Calculated properties

Task: estimate the r2SCAN+U result for Co1 O6 Pt2 (No. 136).
Answer: shear modulus 92 GPa and Young's modulus 244 GPa

Task: estimate the r²SCAN result for Mo1 N2 Ta1 (No. 194).
Answer: shear modulus 259.5 GPa and Young's modulus 628 GPa

Q: What does r²SCAN give for EuIr2GeAs (I4mm)?
A: The shear modulus is 62 GPa and the Young's modulus is 154 GPa.

Q: What does r²SCAN give for Ir1 U1 (No. 199)?
A: The shear modulus is 64 GPa and the Young's modulus is 176 GPa.

Q: What does r²SCAN give for Ag1 Al1 Te4 Zn2 (No. 121)?
A: The shear modulus is 21 GPa and the Young's modulus is 56 GPa.

Q: What does r²SCAN give for NaBF4 (P3121)?
A: The shear modulus is 14.9 GPa and the Young's modulus is 38 GPa.

Task: estimate the r²SCAN result for C2 Co1 Sc1 (No. 38).
Answer: shear modulus 103 GPa and Young's modulus 263 GPa

Task: estimate the GGA-PBE result for ZrIrB (Pnma).
Answer: shear modulus 115 GPa and Young's modulus 294 GPa

Task: estimate the r²SCAN result for Ge3 K2 Zn1 (No. 191) (no spin).
Answer: shear modulus 24 GPa and Young's modulus 59 GPa

Q: What does r²SCAN give for BeMoO4 (F-43m)?
A: The shear modulus is 29.2 GPa and the Young's modulus is 79 GPa.

Task: estimate the r²SCAN result for nitratine (sodium nitrate) (No. 167).
Answer: shear modulus 15.6 GPa and Young's modulus 40 GPa
Experimentally, it has a shear modulus of 12 GPa (nitratine, single crystal, 298 K, isotropic average).

Task: estimate the GGA-PBE result for H3 Li1 Ni1 (No. 221).
Answer: shear modulus 58 GPa and Young's modulus 144 GPa

Task: estimate the r2SCAN+rVV10 result for O3-NaCrO2 (R-3m).
Answer: shear modulus 94 GPa and Young's modulus 230 GPa

Task: estimate the r²SCAN result for Ni3 Sn1 (No. 59).
Answer: shear modulus 67 GPa and Young's modulus 179 GPa

Q: What does r²SCAN give for In1 Li1 Ni2 (No. 225)?
A: The shear modulus is 36 GPa and the Young's modulus is 98 GPa.

Q: What does r²SCAN give for B5 Cu1 Sc1 Ti2 (No. 164)?
A: The shear modulus is 152 GPa and the Young's modulus is 360 GPa.

Q: What does r2SCAN+rVV10 give for MnGaSb2O6 (P1)?
A: The shear modulus is 26 GPa and the Young's modulus is 65 GPa.

Task: estimate the r²SCAN result for Bi1 Ca1 Sr1 (No. 139).
Answer: shear modulus 25.1 GPa and Young's modulus 60 GPa

Q: What does GGA-PBE give for perovskite Ti3AlC?
A: The shear modulus is 102 GPa and the Young's modulus is 251 GPa.
Measurements on Ti3AlC (Pm-3m) find a shear modulus of 83.4 GPa (powder) and a Young's modulus of 208.9 GPa (powder).

Task: estimate the GGA-PBE result for Gd1 Zn3 (No. 62).
Answer: shear modulus 33.7 GPa and Young's modulus 87 GPa

Q: What does r²SCAN give for Ag2 Ba1 Rb1 Te4 (No. 107)?
A: The shear modulus is 14 GPa and the Young's modulus is 36 GPa.

Task: estimate the r²SCAN result for Al1 C2 Cs1 O6 (No. 167).
Answer: shear modulus 34 GPa and Young's modulus 87 GPa

Q: What does GGA-PBE give for Ta2 Ti1 V6 (No. 141)?
A: The shear modulus is 25 GPa and the Young's modulus is 72 GPa.

Task: estimate the GGA-PBE result for CuCrS2 (R3m).
Answer: shear modulus 42 GPa and Young's modulus 108 GPa